Computed values

With PBEsol, we obtain for Y2C3N6 (space group C2/m) (+2.4% biaxial strain in the (001) plane) an energy relative to the unstrained cell of 6.812 meV/atom and a mean in-plane stress, positive in tension of 3.704 GPa.
Calculations on Cd3PbTe4 (space group P-43m) with r²SCAN yield a theoretical smallest direct gap of 1.665 eV.
Calculations on V6OsCo (space group Pm-3) with rev-vdW-DF2 yield a density of states within about 0.2 eV of the Fermi level of 0.888 states/eV per atom.
Calculations on cesium lead iodide (space group Cmcm) (constrained to the TlPbI₃ lattice) with AM05 yield a hole mass (harmonic mean over directions) of 0.412 m_e.
Calculations on Pt₃Al (space group Pm3̄m) with PBEsol yield a density of states within about 0.2 eV of the Fermi level of 0.657 states/eV per atom and a mean Fermi velocity of 3.867 10⁵ m/s.
Calculations on ordered Sn₀.₂₅Ge₀.₇₅Se₀.₇₅Te₀.₂₅ (space group Amm2) (biaxial ε∥ = -1%, (100) plane) with LDA yield a volume of 23.3 Å³/atom.
Calculations on Ni₃AuO (space group Pm3̄m) with r2SCAN+rVV10 yield a theoretical band gap of 0.00 eV.
Calculations on Nb3TiSi2Sn2 (space group P-3m1) (P-3m1 order with 20% unlike pairs) with optB88-vdW (remark: doubtful: it includes the strain energy of another functional's geometry) yield an energy relative to the P3m1 order of 0.990 meV/atom.
With PBEsol, we obtain for red lead (space group Pbam) (biaxial ε∥ = +0.5%, (001) plane) a theoretical band gap of 0.94 eV. Measurements on unstrained Pb3O4 (red lead, P42/mbc) find a band gap of 2.14 eV.
Calculations on ordered SrAu₅Al₀.₅Ga₀.₅ (space group P4̄m2) (uniaxial strain ε = -3% along [001]) with v2-sregTM yield a density of states within about 0.4 eV of the Fermi level of 0.336 states/eV per atom.
Calculations on ordered Cd₀.₆Zn₀.₄Te (space group Cm) (biaxial ε∥ = +1.6%, (100) plane) with HSE06 (remark: doubtful: the k-mesh, or the interpolation on it, may be too coarse) yield a theoretical band gap of 1.58 eV. Experiment gives Cd0.6Zn0.4Te (alloy, F-43m) a band gap of 1.84 eV (film, 4.5 K, exciton photoluminescence plus binding energy).
With PBEsol, we obtain for AlGa3N4 (space group Pmm2) a bulk modulus of 192 GPa.
With HSE03, we obtain for Hf₄VS₈Te₂ (space group P3m1) a magnetic moment of 0.10 μB/atom.
With rVV10, we obtain for tetragonal CHN (space group I4mm) (under 1.5 GPa pressure) a lowest optical phonon at the zone centre (negative if imaginary) of 255.5 cm⁻¹.
Calculations on Sn₅ZnSe₅Te (space group Pmm2) with SevenNet-l3i5 (machine-learned potential) (remark: without LO-TO splitting) yield a highest zone-center phonon of 178 cm-1.
With PBEsol, we obtain for Sr2ZrRuO6 (space group I4/m) a density of states within about 0.2 eV of the Fermi level of 0.269 states/eV per atom, a spin polarisation near the Fermi level of -95.26 % and a largest spin moment on one atom of 1.182 μB.
With CHGNet 0.3.0+D3(BJ) (machine-learned potential), we obtain for C₄H₂₁NO₆ (space group P2₁/m) (under 1 GPa pressure) a lowest optical phonon at the zone centre (negative if imaginary) of -36.80 cm⁻¹.
With PBEsol, we obtain for Sc₄Pd₃ (space group R3̄m) a density of states within about 0.2 eV of the Fermi level of 0.839 states/eV per atom, a shear modulus (Hill average) of 34.82 GPa, a Young's modulus (Hill average) of 93.51 GPa, an elastic constant C11 of 143.9 GPa, an elastic constant C12 of 83.75 GPa and an elastic constant C13 of 75.34 GPa.
Calculations on Al₂Sn₂O₇ (space group C2/c) with revTPSS yield a theoretical smallest direct gap of 2.353 eV.
Calculations on MgSnBi₂ (space group I4̄2d) (under 3 GPa pressure) with PBEsol yield a volume of 34.5 Å³/atom.
With PBEsol, we obtain for NbW₃Co₈ (space group P4̄m2) a formation energy of -0.07 eV/atom.
Calculations on SrSnS₃ (space group Pm3̄m) with vdW-DF2 yield a density of states within about 0.2 eV of the Fermi level of 0.606 states/eV per atom, a shear modulus (Hill average) of 20.48 GPa, a Young's modulus (Hill average) of 53.12 GPa, an elastic constant C11 of 90.29 GPa, an elastic constant C12 of 20.31 GPa and an elastic constant C44 of 14.08 GPa.
Calculations on Co₆Li₂CdSi₃ (space group Cmmm) with PBEsol yield a density of 6.973 g/cm³, a mean distance to the nearest neighbour of 2.374 Å, a lattice constant a of 3.856 Å, a lattice constant b of 11.58 Å, a lattice constant c of 6.020 Å and a mean distance from the Li site to its 12 nearest neighbours of 2.628 Å.
Calculations on ordered In₀.₇₅Al₀.₂₅As (space group Cm) (P1 atomic arrangement with 46% mixed pairs) with r²SCAN yield an energy relative to the Cm order of -5.478 meV/atom.